formula  space group  case  theory  remark  result  observed
orthorhombic Zr2NbIr2  Immm  -  PET-OMat-S (machine-learned potential)  -  cell volume per atom 19.3 A^3/atom  -
tetragonal MoCr7  I4/mmm  -  r2SCAN meta-GGA  -  calculated density 8.012 g/cm^3; average nearest-neighbor distance ⟨dNN⟩ 2.476 Å; a-axis length 4.068 Å; unit-cell edge length c 11.52 Å; average of the 8 shortest interatomic distances from the Mo site 2.513 Å  -
ScNiCu  Imma  -  DFT (PBEsol)  -  bulk modulus B0 141 GPa  -
monoclinic SrBiF5  C2/c  -  HSE06+BSE  -  lowest direct exciton binding energy 1.120 eV; lowest bright exciton energy 4.921 eV; n at 589 nm including e–h interaction 1.823  -
tetragonal HfTaAg  P4/nmm  -  DFT (PBEsol)  -  bulk modulus B0 151 GPa  -
In2Al5P3As4  R3m  -  PET-OMAD-S (machine-learned potential)  -  formation enthalpy -0.38 eV atom⁻¹  -
tetragonal Ba2CuO2F2  I4/mmm  +3.6% [110]/[001] shear strain  DFT (PBEsol)  without LO-TO splitting  highest-frequency Γ mode without LO–TO splitting 540 1/cm  -
orthorhombic Ag2O3  Fdd2  -1% (100) biaxial strain  r2SCAN meta-GGA  -  wavenumber of the lowest-lying optical phonon at the Brillouin zone centre (negative if imaginary) 108.0 1/cm  -
L10 AuCu  P4/mmm  +2% uniaxial deformation along [110]  DFT (PBEsol)  -  wavenumber of the lowest-lying optical phonon at the Brillouin zone centre (negative if imaginary) 145.0 1/cm  -
orthorhombic Rb2CuAuC4  Pmmm  -  HSE06 hybrid DFT  -  wavenumber of the lowest-lying optical phonon at the Brillouin zone centre (negative if imaginary) 25.30 1/cm  -
monoclinic Lu2TiO5  C2/c  -  DD-RSH-CAM  -  calculated lowest direct band-gap energy E_dir 6.413 eV  -
orthorhombic Ge2Sn3  Imma  -  DFT-LDA  -  DOS within ~0.2 eV of EF 0.104 states/eV per atom  -
KSrCO3F  P-6m2  -3% biaxial strain in the (0001) plane  r2SCAN meta-GGA  -  cell volume per atom 15.3 A^3/atom  unstrained KSrCO3F (P-6m2): volume = 16.07 Å³/atom (293 K, diffraction)
monoclinic La2Ag2O5  C2/m  (100) biaxial strain, ε∥ = -4.5%, ε⊥ = 0  r2SCAN meta-GGA  -  wavenumber of the lowest-lying optical phonon at the Brillouin zone centre (negative if imaginary) 57.22 1/cm  -
Ti3MoGe2  P-3m1  -  HSE06 hybrid DFT  -  calculated band gap 0.00 eV  -
HfZr2SnO8  P-42m  -  MACE-MPA-0 (machine-learned potential)  -  formation enthalpy -3.09 eV atom⁻¹  -